Calculations on Sc<sub>2</sub>SnSb (Cmcm, No. 63) with r2SCAN yield a net spin moment of 0.0 μB per atom.
With r2SCANh, we obtain for TbPdAs (Pnma, No. 62) (remark: 4f moments left out) a net spin moment of 0.0 μB per atom.
Calculations on AgHg<sub>2</sub>BS<sub>4</sub> (I-42m, No. 121) with r2SCAN yield a net spin moment of 0.0 μB per atom.
Calculations on YCuIn (P-62m, No. 189) with r2SCAN yield a net spin moment of 0.0 μB per atom.
With r2SCAN+rVV10, we obtain for LiBa2Zn16 (R3m) a net spin moment of 0.0 μB per atom.
With PBEsol, we obtain for CoSn (P6/mmm) a net spin moment of 0.0 μB per atom.
Calculations on Sr<sub>24</sub>Ca<sub>7</sub>PtO<sub>32</sub> (Amm2, No. 38) with PBE0 yield a net spin moment of 0.0 μB per atom.
With HSE06+D3, we obtain for AgAl<sub>3</sub>As<sub>2</sub>Se<sub>2</sub> (P-4m2, No. 115) a net spin moment of 0.0 μB per atom.
Calculations on Pb<sub>16</sub>PtZr<sub>12</sub>Ti<sub>3</sub>O<sub>48</sub> (P1, No. 1) with r2SCAN yield a net spin moment of 0.0 μB per atom.
With LDA, we obtain for G-phase Ti<sub>6</sub>Ni<sub>16</sub>Ge<sub>7</sub> a net spin moment of 0.0 μB per atom.
With r2SCAN, we obtain for thortveitite-type Sc<sub>2</sub>Ge<sub>2</sub>O<sub>7</sub> a net spin moment of 0.0 μB per atom.
With r2SCAN, we obtain for BaGdAgTe<sub>3</sub> (Cmcm, No. 63) (remark: the magnetic order is undecided) a net spin moment of 0.0 μB per atom.
With r2SCAN, we obtain for ThRh<sub>2</sub>Si<sub>2</sub> (I4/mmm, No. 139) a net spin moment of 0.0 μB per atom.
With r2SCANh, we obtain for Ag<sub>8</sub>Zn<sub>16</sub>B<sub>8</sub>O<sub>31</sub>Se (Cm, No. 8) a net spin moment of 0.0 μB per atom.
With r2SCAN+rVV10, we obtain for Cu<sub>8</sub>Mg<sub>16</sub>In<sub>7</sub>WSe<sub>32</sub> (P1, No. 1) (remark: the magnetic order is undecided) a net spin moment of 0.0 μB per atom.
With r2SCAN, we obtain for ZrSnO<sub>3</sub> (I4/m, No. 87) a net spin moment of 0.0 μB per atom.
Calculations on δ′-SrSiO<sub>3</sub> with r2SCAN+rVV10 yield a net spin moment of 0.0 μB per atom.
With r2SCAN, we obtain for Pd<sub>6</sub>PbTe<sub>2</sub> (I4mm, No. 107) a net spin moment of 0.0 μB per atom.
Calculations on Ba<sub>24</sub>CrHf<sub>5</sub>O<sub>36</sub> (P-1, No. 2) with r2SCANh (remark: the magnetic order is undecided) yield a net spin moment of 0.0 μB per atom.
With r2SCAN+rVV10, we obtain for LiY<sub>3</sub>Te<sub>4</sub> (I4/mmm, No. 139) a net spin moment of 0.0 μB per atom.
Calculations on Y<sub>2</sub>Zr<sub>3</sub>Si<sub>4</sub> (P4<sub>1</sub>2<sub>1</sub>2, No. 92) with r2SCAN+rVV10 yield a net spin moment of 0.0 μB per atom.
Calculations on monoclinic Sr<sub>2</sub>FeWO<sub>6</sub> with r2SCAN+U yield a net spin moment of 0.0 μB per atom.
With r2SCAN, we obtain for Li2VO3 (C2/m) a net spin moment of 0.0 μB per atom.
With r2SCAN, we obtain for pyrite PtP<sub>2</sub> a net spin moment of 0.0 μB per atom.
Calculations on Pb<sub>3</sub>Ti<sub>2</sub>O<sub>7</sub> (I4/mmm, No. 139) with r2SCAN yield a net spin moment of 0.0 μB per atom.
Calculations on Pd<sub>4</sub>Au<sub>4</sub>In (I4/mmm, No. 139) with r2SCAN yield a net spin moment of 0.0 μB per atom.
With r2SCAN, we obtain for FeNi2 (Immm) a net spin moment of 1.4 μB per atom. In the lab, FeNi2 (alloy, Fm-3m) shows a saturation moment per atom of 1.444 μB (2 K, SQUID).
With HSE06+D3, we obtain for Zn<sub>4</sub>Te<sub>2</sub>SeS (I-42m, No. 121) a net spin moment of 0.0 μB per atom.
With r2SCAN+rVV10, we obtain for CsSH (P21/m) a net spin moment of 0.0 μB per atom.
With r2SCAN, we obtain for mullite-type Bi<sub>2</sub>Fe<sub>4</sub>O<sub>9</sub> a net spin moment of 0.0 μB per atom.
With r2SCAN, we obtain for Mn<sub>6</sub>GaGe (P-6m2, No. 187) a net spin moment of 0.7 μB per atom.
Calculations on Sr<sub>4</sub>CuGa<sub>3</sub> (Pmm2, No. 25) with r2SCAN yield a net spin moment of 0.0 μB per atom.